Calculated properties

Lu4 O9 Sr3 (R3) | r²SCAN | calculated largest energy gap near the Fermi level: 3.884 eV | calculated energy separation between the highest filled and lowest empty states: 3.884 eV
orthorhombic germanium selenide, germanium-site copper (Cu_Ge), substitution level 1/16 | SCAN | calculated largest energy gap near the Fermi level: 0.961 eV | calculated energy separation between the highest filled and lowest empty states: 0.000 eV; vs experiment: undoped GeSe (Pnma): band gap = 1.2 eV (optical)
ilmenite cadmium metastannate, cadmium-site rhenium (Re_Cd), substitution level 1/8 | MS-PBEl (remark: doubtful: the moment doesn't fit the electron count, so bands are partly filled on this k-mesh) | calculated largest energy gap near the Fermi level: 1.282 eV | calculated energy separation between the highest filled and lowest empty states: 0.000 eV; vs experiment: undoped CdSnO3 (ilmenite, R-3): band gap = 3.07 eV
ordered AlAs0.875Sb0.125 (Cm), neutral oxygen interstitial (O_i), 48 atoms per supercell | HSE | calculated largest energy gap near the Fermi level: 1.676 eV | calculated energy separation between the highest filled and lowest empty states: 1.676 eV
Bi2Sb2S3Te3 (C2/m), neutral Te vacancy (6-fold site), 30-atom cell | HSE06+D3(BJ) | calculated largest energy gap near the Fermi level: 0.321 eV | calculated energy separation between the highest filled and lowest empty states: 0.000 eV
InGaO3 II | M11 | calculated largest energy gap near the Fermi level: 9.263 eV | calculated energy separation between the highest filled and lowest empty states: 9.263 eV; vs experiment: InGaO3 (β-Ga2O3 type, C2/m): band gap = 3.3 eV (approximate)
Au1 K5 P2 (P6₃/mmc, #194), Rb-for-K substitution (next to 7 K and 4 P), substituted fraction x = 1/30 | GGA-PBEsol | calculated largest energy gap near the Fermi level: 0.503 eV | calculated energy separation between the highest filled and lowest empty states: 0.503 eV
O14 P4 Sr1 V2 (P-1), phosphorus-site antimony (Sb_P) (site 1 of 2), substitution level 1/8 | HSE (remark: doubtful) | calculated largest energy gap near the Fermi level: 2.332 eV
Al1 As2 B1 (P1) | HSE | calculated largest energy gap near the Fermi level: 1.316 eV | calculated energy separation between the highest filled and lowest empty states: 1.316 eV
Hf2 S1 Se5 Sn1 (P3m1), tin-site aluminum (Al_Sn), substitution level 1/4 | r²SCAN+rVV10 (remark: doubtful: the moment doesn't fit the electron count, so bands are partly filled on this k-mesh) | calculated largest energy gap near the Fermi level: 0.600 eV | calculated energy separation between the highest filled and lowest empty states: 0.000 eV
Cd6S2Se3Te (Pm), neutral S-on-Se antisite (site 3 of 3), 24-atom cell | HSE06@PBE | calculated largest energy gap near the Fermi level: 1.049 eV | calculated energy separation between the highest filled and lowest empty states: 1.049 eV
calcium titanate-type magnesium aluminate, magnesium-site phosphorus (P_Mg), 10% P-doped | HSE | calculated largest energy gap near the Fermi level: 2.800 eV | calculated energy separation between the highest filled and lowest empty states: 2.800 eV | total magnetization of the cell: 1 μ_B | largest local spin magnetic moment μ_spin: 0.267 μ_B